Calculated properties

* tetragonal GeZr₃O₈ in P4̄m2: PBE harmonic mean of the directional hole effective masses 1.245 m_0
* wurtzite BeTe in P6₃mc: MACE-MPA-0+D3(BJ) (machine-learned potential) cell volume per atom 22.5 Å3/atom
* orthorhombic Sn₂CSi₅ in Cmm2, -1% uniaxial strain along [100]: PET-OMAD-S (machine-learned potential) cell volume per atom 20.1 Å3/atom
* trigonal ordered Mg₀.₅Cd₀.₅S₀.₅Te₀.₅ in P3m1, +3% biaxial strain in the (0001) plane: PBE (remark: without LO-TO splitting) highest phonon wavenumber at q = 0 (without LO–TO splitting) 327 cm⁻¹
* orthorhombic CsRbPdBr₅F in Imm2: rev-vdW-DF2 E_f -1.42 eV/atom
* 2H-SiC in P6₃mc, +1.5% biaxial strain in the (0001) plane, other dimensions held: PBE lowest optical phonon frequency at Γ (imaginary shown as negative) 257.5 cm⁻¹
* cubic TiNbCo₄ in F4̄3m: MACE-MPA-0 (machine-learned potential) (remark: without LO-TO splitting) highest phonon wavenumber at q = 0 (without LO–TO splitting) 345 cm⁻¹
* NbW3Se8 in Pmm2, -1% biaxial strain in the (010) plane: GFN1-xTB (tight binding) cell volume per atom 18.2 Å3/atom
* cubic ordered GaSb₀.₇₅P₀.₂₅ in P4̄3m: PBEsol density 5.335 g/cc, ⟨d_NN⟩ 2.503 Å, a-axis lattice constant 5.945 Å, average distance from the Sb site to its 4 nearest neighbors 2.627 Å
* orthorhombic CuAlAsBr in I2₁2₁2₁: PBE cell volume per atom 25.8 Å3/atom
* tetragonal InSe in I4/mcm, -2% uniaxial strain along [001]: MACE-MPA-0 (machine-learned potential) cell volume per atom 29.1 Å3/atom
* monoclinic YLuO₃ in P2₁/m: r²SCAN calculated E_g (direct) 5.065 eV
* InP, +2% biaxial strain in the (001) plane, other dimensions held: PBEsol (remark: without LO-TO splitting) highest phonon wavenumber at q = 0 (without LO–TO splitting) 284 cm⁻¹; vs experimental value: unstrained InP (zincblende, F-43m): highest zone-centre phonon = 308.2 cm⁻¹ (4.2 K, quoted from earlier work)
* Y6NiI10 in P-1, +1.5% uniaxial strain along [001]: PET-OMat-S (machine-learned potential) strain energy per atom 0.787 meV per atom, σ_uniaxial (tensile > 0) 0.408 GPa
* ZrGeTiSiO8 in I-4m2, at 10 GPa: PBEsol a-axis lattice constant 6.391 Å, cell length c 6.117 Å, density 4.889 g/cc, ⟨d_NN⟩ 1.756 Å
* orthorhombic ordered Si₀.₁₂₅Ge₀.₈₇₅ in Pmm2: PBE a-axis lattice constant 4.053 Å, unit-cell parameter b 8.104 Å, cell length c 5.720 Å, density 4.742 g/cc, ⟨d_NN⟩ 2.465 Å, shortest bond length from Si to its first coordination sphere 2.439 Å
* rhombohedral SrPbTiSnO₆ in R3m, +1.5% uniaxial strain along [0001]: GLLB-SC calculated E_g (direct) 4.897 eV
* tetragonal NaZn₂Ga₂ in I4/mmm: optB88-vdW calculated band gap 0.00 eV
* trigonal ordered CdSe₀.₇₅Te₀.₂₅ in P3m1, +3% uniaxial strain along [0001]: rev-vdW-DF2 calculated band gap 0.00 eV
* TaNbO5 in P2/m: r²SCAN E_f -3.00 eV/atom
* monoclinic ordered CuGa₀.₅Al₀.₅O₂ in C2/m: GLLB-SC calculated E_g (direct) 2.731 eV
* cubic LaSnAlTiO₆ in F4̄3m: PBE E_f -2.69 eV/atom
* hexagonal GaAlBP₃ in P6₃mc: optB88-vdW average DOS within approximately ±0.4 eV of the Fermi level 0.343 states/eV per atom
* Bi₂SeTe₂, ultrathin sheet: LDA electron affinity (EA) 4.69 eV
* rhombohedral ordered Mg₀.₅Zn₀.₅O in R3m, +1.6% biaxial strain in the (0001) plane, other dimensions held: PBEsol strain energy per atom 5.464 meV per atom, direction-averaged in-plane stress σ_ip (positive for tension) 4.776 GPa
* monoclinic ordered In₀.₂₅Ga₀.₅Al₀.₂₅Sb₀.₅As₀.₅ in Cm: PBE cell volume per atom 28.3 Å3/atom
* hexagonal Sc₂AlP₃ in P6̄m2, at 10 GPa: PET-OMAD-S (machine-learned potential) cell volume per atom 16.3 Å3/atom
* tetragonal ordered Ta₀.₅Nb₀.₅Ru in P4mm, +3% biaxial strain in the (110) plane: PBEsol calculated band gap 0.00 eV
* cubic ZrC in Fm3̄m, on the lattice of NbC: PBEsol (remark: without LO-TO splitting) highest phonon wavenumber at q = 0 (without LO–TO splitting) 571 cm⁻¹
* ScGaN2 in P3m1, on the lattice of InGaN2: PBEsol electron effective mass m* 0.21 m_0
* monoclinic AlP₂N₃ in C2/m, +0.5% biaxial strain in the (001) plane: rev-vdW-DF2 (remark: doubtful) average DOS within approximately ±0.4 eV of the Fermi level 0.155 states/eV per atom
* CoGe3Ni2Si3 in I-4m2: PBEsol average DOS within approximately ±0.2 eV of the Fermi level 0.236 states/eV per atom